Compound  Space group  Case  Functional  Remark  Result  expt.
beta-Ag2Te  -  ε_biax = -0.8% in the (010) plane  PBEsol  doubtful  electronic density of states near the Fermi level (within about 0.4 eV) 0.085 states/eV per atom  -
Fe3Ir4Ni2Si3  P-3m1  -  AM05  doubtful: the average over energy may be far from the value at the Fermi level itself, and can even change the other way  electronic density of states near the Fermi level (within about 0.4 eV) 0.868 states/eV per atom  -
ZrTiSn2S8  P2/m  -  PBE+D3(BJ)  -  electronic density of states near the Fermi level (within about 0.4 eV) 0.158 states/eV per atom  -
LaMnSi  P4/nmm  collinear AFM, moments changing sign from one (110) plane to the next  PBEsol  -  electronic density of states near the Fermi level (within about 0.4 eV) 1.015 states/eV per atom; maximum local spin moment 1.698 μ_B; energy difference ΔE with respect to the ferromagnetically initialised state 39.75 meV per Mn atom  LaMnSi (P4/nmm): ordered moment 3.27 μB (powder, for Mn, 1.4 K, neutron diffraction)
NbW3S7Se  P3m1  uniaxial strain ε = -0.8% along [11-20]  optB88-vdW  -  electronic density of states near the Fermi level (within about 0.4 eV) 0.204 states/eV per atom  -
SnTe2  Fd-3m  -1.5% biaxial strain in the (001) plane  r²SCAN  -  electronic density of states near the Fermi level (within about 0.4 eV) 0.544 states/eV per atom  -
SnGeSi  Pmm2  uniaxial strain ε = +0.75% along [001]  PBEsol  -  electronic density of states near the Fermi level (within about 0.4 eV) 0.113 states/eV per atom; strain energy per atom 0.319 meV per atom; applied uniaxial stress (σ > 0 for tension) 0.480 GPa  -
ScSbGa4Al2N8  I-4m2  -  PBE  -  electronic density of states near the Fermi level (within about 0.4 eV) 0.148 states/eV per atom  -